Calculations on Hg4Be3SnTe8 (P-4, tetragonal) with HSE06 yield a calculated band gap of 0.5 eV.
Calculations on a substitutional nitrogen impurity at the oxygen site in MgAu2HfO4 (P2/m, monoclinic) with a hydrogen-like model (on r2SCAN's band mass) (remark: a hydrogen-like estimate) yield a dopant acceptor level above the valence-band top of 0.03 eV and a defect's deepest level, from the nearer band edge of 0.03 eV.
Calculations on MgIr2Sn2 (P-3m1, trigonal) with r2SCAN yield a shear modulus of 60 GPa and a Young's modulus of 157 GPa.
With r2SCAN, we obtain for the (110) surface plane of ScRu2Al (Fm-3m, cubic) a surface energy of 2.0 J/m2.
With r2SCAN, we obtain for AlV2O4 (P2/m, monoclinic) a volume of 10 Å³/atom. Experimentally, AlV2O4 (Fd-3m) has a volume of 9.82 Å³/atom (diffraction).
Calculations on BaAg2SiTe4 (I222, orthorhombic) with HSE06 yield a calculated least direct gap of 0.57 eV.
Calculations on MgBeSi2C3 (P6_3/mmc, hexagonal) with r2SCAN yield an electronic permittivity by r2SCAN of 7.20.
With r2SCAN+rVV10, we obtain for Nb3Cl7 (Cmce) a density of 3.84 g/cm³, an energy above competing phases of -11 meV/atom and a cohesive energy of 4.55 eV/atom. In the lab, it shows a density of 3.78 g/cm³.
With r2SCAN, we obtain for MnIrB2 (Amm2, orthorhombic) a density of 11.67 g/cm³, an energy above competing phases of 104 meV/atom, a cohesive energy of 5.94 eV/atom and a states at Fermi level of 0.34 per eV per atom.
Calculations on WMn2B4 (Immm, orthorhombic) with PBEsol yield a magnetic moment of 0.5 μB/atom.
With r2SCAN, we obtain for RbErS2 (R-3m) (elements: metals) an energy of the cheapest swap of two unlike atoms of 4.17 eV.
Calculations on Mg6ZnVO8 (P4/mmm) with r2SCAN+U yield a volume of 9 Å³/atom.
Calculations on CsAsS2 (C2/m, monoclinic) with r2SCAN+rVV10 yield a volume of 35 Å³/atom.
With r2SCAN, we obtain for the (010) surface plane of Sc3HfP4 (Cmmm, orthorhombic) a surface energy of 0.9 J/m2.
Calculations on a substitutional magnesium impurity at the aluminum site in Al4Sb2Te2Se (Cc, monoclinic) with a hydrogen-like model (on r2SCAN+rVV10's band mass) (remark: a hydrogen-like estimate) yield a defect's deepest level, from the nearer band edge of 0.07 eV and a Mg's acceptor level above the valence-band top of 0.07 eV.
With the study of a defect (r2SCAN, against HSE06's band edges), we obtain for As on Te's site in ZnBe3Te4 (P63mc) a defect's formation energy in mid-gap, under the growth that favours it of -0.11 eV.
With r2SCAN, we obtain for SiC (Pmc21) a calculated band gap of 2.7 eV. Measurements on SiC (6H, P63mc) find a band gap of 3.02 eV (indirect).
With r2SCAN, we obtain for the (01-12) surface of BaZnS2 (P3121) (remark: perhaps lowered by a distortion) a surface energy of 0.6 J/m2.
Calculations on RbPtCu5AlAs2 (P3m1, trigonal) with r2SCAN yield a density of 7.24 g/cm³, an energy above competing phases of 96 meV/atom, a cohesive energy of 3.80 eV/atom and a states at Fermi level of 0.20 per eV per atom.
Calculations on KTaN2 (I-42d, tetragonal) with r2SCAN yield a shear modulus of 30 GPa and a Young's modulus of 76 GPa.
With r2SCAN, we obtain for SrLa3Cu2N4 (Amm2, orthorhombic) a bulk modulus of 104 GPa.
Calculations on SrCaNd2Ga2O8 (P2_1, monoclinic) with rev-vdW-DF2 yield a formation energy of -2.9 eV/atom.
Calculations on the (110) surface plane of MnNiRh2Ga2 (Immm, orthorhombic) with r2SCAN yield a work function of 4.2 eV.
With r2SCAN, we obtain for Na2LiTi3C3 (Cmcm, orthorhombic) a density of 2.52 g/cm³, an energy above competing phases of 790 meV/atom and a cohesive energy of 4.38 eV/atom.